1. tetragonal GaGe2Sb (space group I-42d): PET-OMat-S (machine-learned potential) lowest optical phonon at the zone centre (negative if imaginary) 55.59 cm⁻¹, mean lattice thermal conductivity at 300 K 13.49 W/(m K), lattice thermal conductivity across the c axis at 300 K 13.81 W/(m K), lattice thermal conductivity along the c axis at 300 K 12.86 W/(m K), mean lattice thermal conductivity at 300 K with a single isotope of each element 13.88 W/(m K)
2. Cu10CoNi (space group I4/mmm), on the lattice of Ir10CoNi: DFT (PBEsol) lowest optical phonon at the zone centre (negative if imaginary) 65.30 cm⁻¹
3. hexagonal LiCuS (space group P6_3/mmc): PET-OMat-S (machine-learned potential) lowest optical phonon at the zone centre (negative if imaginary) 43.21 cm⁻¹
4. alpha-VIr: DFT-LDA lowest optical phonon at the zone centre (negative if imaginary) 124.6 cm⁻¹
5. tetragonal ordered MgS0.8Te0.2 (space group I-4m2), +2.25% biaxial (001) strain at constant perpendicular cell length: r2SCAN meta-GGA lowest optical phonon at the zone centre (negative if imaginary) 58.33 cm⁻¹
6. monoclinic CaGa2S2Te2 (space group C2): HSE06 hybrid DFT lowest optical phonon at the zone centre (negative if imaginary) 50.87 cm⁻¹
7. cubic PdAl2 (space group Fm-3m): DFT-LDA lowest optical phonon at the zone centre (negative if imaginary) 247.1 cm⁻¹
8. L10 VPt, +3% (100) biaxial strain: HSE12s lowest optical phonon at the zone centre (negative if imaginary) 148.6 cm⁻¹
9. monoclinic ordered Si0.5Ge2.5P4 (space group Cc): PET-MAD-S 1.6 (machine-learned potential) lowest optical phonon at the zone centre (negative if imaginary) 60.26 cm⁻¹
10. silicon-III: DFT (PBEsol) (remark: metallic, and in good metals electrons carry most of the heat; the lattice part leaves out scattering by electrons, so may be too high) lowest optical phonon at the zone centre (negative if imaginary) 149.3 cm⁻¹, mean lattice thermal conductivity at 300 K 17.08 W/(m K), mean lattice thermal conductivity at 300 K with a single isotope of each element 17.41 W/(m K) [lab value: thermal conductivity = 20 W/(m K) (polycrystal, 300 K, measured total)]
11. trigonal CaScLi2Ga2 (space group P-3m1), constrained to the CaScCu2Ga2 lattice: r2SCAN meta-GGA lowest optical phonon at the zone centre (negative if imaginary) 118.5 cm⁻¹
12. orthorhombic lead metastannate (space group Cmcm): SevenNet-0 (machine-learned potential) lowest optical phonon at the zone centre (negative if imaginary) 45.78 cm⁻¹